Simulation summary

USb<sub>2</sub> [Pnma] | HSE06 hybrid DFT (remark: doubtful: it includes the strain energy of another functional's geometry) | formation energy -0.73 eV per atom [experimental value: USb2 (P4/nmm): formation enthalpy = -175.7 kJ/mol, or -0.6071 eV/atom (298.15 K, National Bureau of Standards evaluation of thermochemical data)]